Computed values

HSE06 hybrid DFT predicts that ReTe2 (P-6m2) (on the lattice of WTe2) (remark: doubtful) has a largest local magnetic moment (spin contribution) of 1.140 μB.

r2SCAN meta-GGA predicts that O'3-NiNaO2 has a largest local magnetic moment (spin contribution) of 0.848 μB. Experiment gives NiNaO2 (C2/m) an ordered moment of 1 μB (monoclinic Jahn-Teller distorted layered structure, powder, for Ni, neutron diffraction).